{"formula": "strontium oxide (SrO2)", "sg": "I4/mmm", "xc": "PET-MAD-S 1.6+D3(BJ) (machine-learned potential)", "volume [Å³ per atom]": 13.8, "lab value": "volume = 13.76 Å³/atom (diffraction)"}